{"compound": "trigonal Cd3Zn3SSe5", "space_group": "P3m1", "method": "GGA-PBEsol", "softest optical mode frequency at q = 0 (negative if unstable) [cm⁻¹]": 18.41}
{"compound": "trigonal Au3NiSn4", "space_group": "P-3m1", "method": "MACE-MPA-0 (machine-learned potential)", "softest optical mode frequency at q = 0 (negative if unstable) [cm⁻¹]": 40.80}
{"compound": "cubic TiCo2Bi", "space_group": "Fm-3m", "system": "at the lattice parameters of TiCo2Sn", "method": "PET-OMat-S (machine-learned potential)", "softest optical mode frequency at q = 0 (negative if unstable) [cm⁻¹]": 99.68}
{"compound": "trigonal MoSiC2", "space_group": "P3m1", "system": "+3% biaxial strain parallel to (10-10)", "method": "GGA-PBEsol", "softest optical mode frequency at q = 0 (negative if unstable) [cm⁻¹]": 155.2}
{"compound": "trigonal TaMo2CrN4", "space_group": "P3m1", "method": "MACE-MPA-0 (machine-learned potential)", "softest optical mode frequency at q = 0 (negative if unstable) [cm⁻¹]": 98.90}
{"compound": "α-germanium telluride", "space_group": "R3m", "system": "-2% biaxial strain parallel to (0001)", "method": "GGA-PBE", "softest optical mode frequency at q = 0 (negative if unstable) [cm⁻¹]": 112.7}
{"compound": "tetragonal CdHgSnTe4", "space_group": "I-4", "method": "GGA-PBE", "softest optical mode frequency at q = 0 (negative if unstable) [cm⁻¹]": 37.60}
{"compound": "cubic PtPdSi", "space_group": "F-43m", "system": "+1.5% [001] uniaxial strain", "method": "GGA-PBE", "softest optical mode frequency at q = 0 (negative if unstable) [cm⁻¹]": 158.1}
{"compound": "tetragonal lithium tantalate (LiTaO3)", "space_group": "P4/mbm", "experimental value": "LiTaO3 (R3c): electronic permittivity 4.5 (single crystal, in the basal plane, 300 K, infrared reflectivity fit)", "method": "GGA-PBEsol", "softest optical mode frequency at q = 0 (negative if unstable) [cm⁻¹]": -194.6, "mean electronic dielectric constant ε_∞": 5.463}
{"compound": "rhombohedral AlIn3NSb3", "space_group": "R3m", "method": "GGA-PBEsol", "softest optical mode frequency at q = 0 (negative if unstable) [cm⁻¹]": 34.98}
{"compound": "orthorhombic CaCuOSe", "space_group": "Pmmm", "method": "SevenNet-l3i5 (machine-learned potential)", "softest optical mode frequency at q = 0 (negative if unstable) [cm⁻¹]": -162.1}
{"compound": "cubic TiNbCo4", "space_group": "F-43m", "method": "MACE-MPA-0 (machine-learned potential)", "softest optical mode frequency at q = 0 (negative if unstable) [cm⁻¹]": 69.99}
{"compound": "wurtzite BP", "space_group": "P63mc", "system": "at 5 GPa", "method": "PET-MAD-S 1.6 (machine-learned potential)", "softest optical mode frequency at q = 0 (negative if unstable) [cm⁻¹]": 227.8}
{"compound": "tetragonal Ta3VS10", "space_group": "P4mm", "method": "PET-OMat-S (machine-learned potential)", "softest optical mode frequency at q = 0 (negative if unstable) [cm⁻¹]": -115.8}
{"compound": "RbCl", "space_group": "Pm-3m", "system": "+1.2% biaxial strain in the (110) plane", "experimental value": "unstrained RbCl (Fm-3m): refractive index 1.494 (powder, at 589 nm, grain immersion in white light); unstrained RbCl (rock-salt, Fm-3m): electronic permittivity 2.19 (square of optical refractive index)", "method": "GGA-PBEsol", "softest optical mode frequency at q = 0 (negative if unstable) [cm⁻¹]": 89.63, "mean electronic dielectric constant ε_∞": 2.730, "long-wavelength refractive index n_∞ averaged over polarisation directions": 1.652}
{"compound": "orthorhombic MgZnSeTe", "space_group": "Pmm2", "system": "+1.5% biaxial strain in (001), no Poisson relaxation", "method": "PET-OMat-S (machine-learned potential)", "softest optical mode frequency at q = 0 (negative if unstable) [cm⁻¹]": 59.89}